First-principles data

compound & space group & observed & functional & calculated smallest direct gap [eV] \\
\hline
magnesium silicon nitride & P3m1, trigonal & MgSiN2 (Pna21): smallest direct gap 6.35 eV (film, optical transmittance) & GW (G0W0@PBE) & 2.982 \\